Computed values

HfMo₂O₈ (hafnium molybdate) (P3̄m1), (0001) plane strained biaxially by -3.6%
functional: DD-RSH-CAM
calculated Eg (direct): 6.550 eV

Li₂AlF₅ (P4/mmm)
functional: PBEsol
calculated Eg (direct): 5.987 eV

zinc blende beryllium monoxide, at a pressure of 2 GPa
functional: HSE06
calculated Eg (direct): 9.647 eV
expt.: BeO (wurtzite, P63mc) at ambient pressure: band gap = 10.6 eV

CsClF₂ (R3̄m)
functional: LDA
calculated Eg (direct): 3.586 eV

In2AlP2As (Cm), at 1 GPa
functional: HSE06
calculated Eg (direct): 1.708 eV

Na₂Pb₂S₃ (C2/m)
functional: LC-ωPBE
calculated Eg (direct): 6.242 eV

AgPO₃ (silver(I) metaphosphate) (C2/m), same cell size and shape as AgAsO₃
functional: HISS+SOC
calculated Eg (direct): 3.186 eV

Cs₂MgI₂Cl₂ (I4/mmm), -2.25% strain along the [100] axis, no transverse cell relaxation
functional: HSE06
calculated Eg (direct): 4.494 eV
ΔE vs. the undeformed cell: 1.718 meV per atom
uniaxial normal stress (compression negative): -0.668 GPa

ScBa2TaO6 (Amm2), on the lattice of ScPb2TaO6
functional: HSE06
calculated Eg (direct): 3.019 eV
expt.: unstrained ScBa2TaO6 (Fm-3m): band gap = 4.66 eV (powder, diffuse reflectance)

Mg₂ZnO₃ (P3m1), at a pressure of 3 GPa
functional: HSE06
calculated Eg (direct): 3.690 eV

Lu3YO6 (P3m1), on the lattice of La3YO6
functional: HSE06
calculated Eg (direct): 4.450 eV

LiScPtSn (F4̄3m)
functional: AM05
calculated Eg (direct): 1.442 eV

YAgS₂ (P3̄m1)
functional: DD-r2SCANH
calculated Eg (direct): 2.832 eV

AlBP₂ (R3m), at a pressure of 1.5 GPa
functional: PBEsol+D3(BJ)
calculated Eg (direct): 1.509 eV

TaMnIrAl (F4̄3m), uniaxial strain ∥ [111]: -0.75%
functional: HSE06
calculated Eg (direct): 1.427 eV
ΔE vs. the undeformed cell: 1.053 meV per atom
uniaxial normal stress (compression negative): -3.249 GPa

B1 caesium fluoride, (001) plane strained biaxially by +2.25%
functional: GW (G0W0@PBE)
calculated Eg (direct): 8.328 eV